Computed values

| compound | measured | method | result |
|---|---|---|---|
| dimorphite (As4S3) | a = 11.21, b = 9.9, c = 6.58 Å (diffraction, on the paper's own axes) | r2SCAN0 | lattice constant a 9.446 Å; cell length b 8.261 Å; c 10.573 Å |
| NaCl-type HfC | a = 4.64 Å | RPBE | lattice constant a 4.678 Å |